DFT results

formula; space group; system; functional; remark; result; expt.
ordered Ga₀.₄Al₀.₆P₀.₄As₀.₆; #160; -; HSE06; -; theoretical E_gap 1.96 eV; -
MgZn₂O₃; #156; at 20 GPa; PBEsol; without LO-TO splitting; maximum zone-center phonon frequency (no LO-TO splitting) 674 cm⁻¹; -
ordered LiMg₀.₅Zn₀.₅H₃; #146; at 3 GPa; HSE06; -; cell volume per atom 8.3 Å^3/atom; -
Ti₂WIn; #123; -; AM05; -; lowest optical-branch frequency at the BZ center (negative for an imaginary mode) 123.4 cm⁻¹; -
SiC; P-6m2; +0.5% uniaxial strain along [11-20]; r2SCAN+rVV10; -; cell volume per atom 14.1 Å^3/atom; unstrained SiC (R3m): volume 10.33 Å³/atom (diffraction)
LaAu₂ZnGe₂; #164; -; SevenNet-0 (machine-learned potential); doubtful: it relaxed to a cell whose proportions differ from the given one's by over 8%; formation enthalpy -0.49 eV per atom; -
Hf₂Zr₂O; #164; -; HSEsol; -; cell volume per atom 18.3 Å^3/atom; -
zinc-blende BeO; -; -; DD-r2SCANH; -; theoretical E_gap 10.79 eV; BeO (P63mc): band gap 10.6 eV
ZrCu₂Ge; #225; -; LDA; -; cell volume per atom 14.4 Å^3/atom; -
Pb3Sn3SeS5; Cm; +0.75% biaxial strain in the (100) plane; MACE-MPA-0 (machine-learned potential); -; lowest optical-branch frequency at the BZ center (negative for an imaginary mode) 36.56 cm⁻¹; -
MgCdZnS₃; #160; -; HSEsol; -; theoretical E_gap 2.82 eV; -
Ca3GaN; Pm-3m; -; HSE06; -; bulk modulus B 53 GPa; -
Ba2MnZn2As2O2; I4/mmm; -1% biaxial strain in the (001) plane; PET-OMat-S (machine-learned potential); -; "strain energy per atom 1.708 meV atom⁻¹; mean biaxial stress (tension positive) -1.361 GPa"; -
Ba₂ZnSeO₆; #225; -1.2% biaxial strain in the (001) plane; r2SCAN; -; theoretical E_gap 0.15 eV; -
CdZnSi2P4; I-4; -; PBEsol; -; total (electronic + ionic) dielectric constant 13.0; -
V₃Pd₂; #139; -; PET-MAD-S 1.6 (machine-learned potential); -; bulk modulus B 167 GPa; -
InAl₂P₂As; #119; -3.6% uniaxial strain along [110]; r2SCAN; -; "lattice constant a 3.967 Å; unit cell dimension c 17.28 Å; density ρ 3.737 g cm⁻³; average nearest-neighbor distance 2.416 Å; shortest center-to-vertex distance in the Al coordination polyhedron 2.379 Å; distance from Al to its farthest first-shell neighbor 2.448 Å"; -
ordered ZnS₀.₈Te₀.₂; #119; -; PBEsol+D3; -; hole conductivity effective mass (directional harmonic mean) 0.443 mₑ; -
MgCd4S3Te2; I-4m2; -; PBEsol; doubtful; total (electronic + ionic) dielectric constant 10.2; -
TaPd; #51; -; rev-vdW-DF2; -; "density of states within about 0.2 eV of the Fermi energy 0.977 states/eV per atom; avg. Fermi velocity vF 3.563 10⁵ m/s"; -
wolframite-type ScNbO4; P2/c; -1% uniaxial strain along [001]; HSE06; -; "theoretical min. direct gap 5.268 eV; strain energy per atom 0.820 meV atom⁻¹; uniaxial stress (tension positive) -2.260 GPa"; ScNbO4 (P2/c): optical gap 4.8 eV (from a fit with excitons, not a Tauc plot, at room temperature, by diffuse reflectance, on a powder)
Al₂Si₂S₅O; #8; -; vdW-DF3-opt1; -; cell volume per atom 17.6 Å^3/atom; -
YZr₂Al; #123; -; HSE06; -; cell volume per atom 22.6 Å^3/atom; -
VAu₃Cu₂; #123; -; PET-MAD-S 1.6 (machine-learned potential); not the ground state; "C44 69.09 GPa; Poisson's ratio (Hill) 0.357; polycrystalline longitudinal elastic wave velocity vl 3.845 km/s; S-wave velocity of the polycrystalline material 1.811 km/s; elastic-constant Debye temperature TD 247.2 K"; -